(C₄H₄N₂)(C₂I₂) (C2/m, no. 12) by r2SCAN+D4 → net spin moment 0.00 μ_B/atom
Ti₃SnB₄ (titanium tin boride) (R3̄m, no. 166) by r²SCAN → atomic volume 11.2 A^3/atom
Ba₂As (barium arsenide) (P3̄m1, no. 164) by r2SCAN+rVV10 → theoretical density 3.67 g/cc, energy relative to the most stable decomposition products 75 meV per atom, cohesion energy 3.57 eV atom⁻¹, density of states at the Fermi energy 0.48 per eV per atom
NaVW₂O₈ (sodium vanadium tungsten oxide) (P2, no. 3) by r²SCAN → maximum local magnetic moment 1.46 Bohr magnetons, spontaneous magnetization 0.00 T, energetic preference for ferromagnetism over the lowest-lying alternative ordering -5 meV per magnetic atom
PaZrN₂ (protactinium zirconium nitride) (Pnma, no. 62) by r²SCAN → ΔHf -1.80 eV atom⁻¹
FeSi-type OsSi by HSE → calculated direct band gap 1.20 eV; vs experimental value: band gap 0.34 eV (cubic)
Ca-Pd-In-Ga compound Ca₃PdIn₃Ga₂ (P6̄2m, no. 189) by r²SCAN → net spin moment 0.00 μ_B/atom
NaY2NbO6 (R3) by r2SCANh → calculated direct band gap 5.03 eV, theoretical density 4.88 g/cc, energy relative to the most stable decomposition products 79 meV per atom
Mn₅Co₈Ge₃ (manganese cobalt germanide) (Cmmm, no. 65) by r²SCAN → theoretical density 8.71 g/cc, cohesion energy 4.34 eV atom⁻¹, density of states at the Fermi energy 0.36 per eV per atom
RbKSrWO₅ (P4/nmm, no. 129) by TASK → calculated min. direct gap minus Eg (TASK mGGA) 0.00 eV
InGeAsSe (P3̄m1, no. 164) by r2SCAN+rVV10 → ΔHf -0.31 eV atom⁻¹
NaAuS (sodium gold sulfide) (Fddd, no. 70) by r2SCAN+rVV10 → shear elastic modulus 9 GPa, elastic modulus (E) 26 GPa
Ni-Ga compound Ni₂Ga₃ (P3̄m1, no. 164) by r²SCAN → bulk modulus K 144 GPa
Rb₂GeBr₆ (Fm3̄m, no. 225) by HSE06+D3 → calculated direct band gap 1.67 eV, theoretical density 4.38 g/cc, energy relative to the most stable decomposition products -2 meV per atom
MgPo (F4̄3m, no. 216) by HSE → calculated electronic band gap 1.88 eV
Ba₃Co(CN)₃ (P6₃/m, no. 176) by GGA-PBE → theoretical density 4.38 g/cc, energy relative to the most stable decomposition products -112 meV per atom, cohesion energy 5.62 eV atom⁻¹
Tl₃V₂Br₉ (thallium vanadium bromide) (P3̄m1, no. 164) by r2SCAN+U+rVV10 → net spin moment 0.00 μ_B/atom
Ba₃H₅Cl (R3m, no. 160) by HSE → calculated electronic band gap 1.90 eV
elpasolite K₂NaTiF₆ by HSE → calculated direct band gap 3.30 eV
Sc(IO₃)₃ (R3̄, no. 148) by r2SCAN+rVV10 → ΔHf -1.06 eV atom⁻¹
TlCa₂IrO₆ (thallium calcium iridium oxide) (C2/m, no. 12) by r²SCAN → maximum local magnetic moment 0.77 Bohr magnetons, spontaneous magnetization 0.00 T, energetic preference for ferromagnetism over the lowest-lying alternative ordering -18 meV per magnetic atom
RbAs (rubidium arsenide) (P2₁2₁2₁, no. 19) by r2SCAN+rVV10 → shear elastic modulus 8 GPa, elastic modulus (E) 22 GPa
LiBO2 (C2/c) by r2SCAN+rVV10 → atomic volume 8.5 A^3/atom; vs experimental value: LiBO2 (P21/c): volume 9.26 Å³/atom (diffraction)
In2Al3SbAs4 (C2) by r2SCAN+rVV10 → calculated electronic band gap 1.39 eV
Na₂Zn₂W₃O₁₂ (sodium zinc tungsten oxide) (P1, no. 1) by r²SCAN → ΔHf -2.13 eV atom⁻¹
Co₂AlGe₂ (cobalt aluminum germanide) (P3̄m1, no. 164) by r²SCAN → net spin moment 0.00 μ_B/atom
Tm₃YO₆ (thulium yttrium oxide) (R3, no. 146) by GGA-PBE (remark: 4f levels left out) → calculated electronic band gap 4.48 eV
PbMgO₃ (lead magnesium oxide) (R3c, no. 161) by HSE → calculated direct band gap 2.20 eV, theoretical density 7.76 g/cc, energy relative to the most stable decomposition products 4 meV per atom
LuHfTaO6 (Pna21) by r²SCAN → ΔHf -3.59 eV atom⁻¹
Gd2PBr2 (P-3m1) by r2SCAN+rVV10 → theoretical density 6.06 g/cc, cohesion energy 5.01 eV atom⁻¹, density of states at the Fermi energy 0.31 per eV per atom
CsNbTe3 (P63/mmc) by r2SCAN+rVV10 → ΔHf -0.77 eV atom⁻¹
Sr(N₃)₂ (C2/c, no. 15) by r²SCAN → atomic volume 15.0 A^3/atom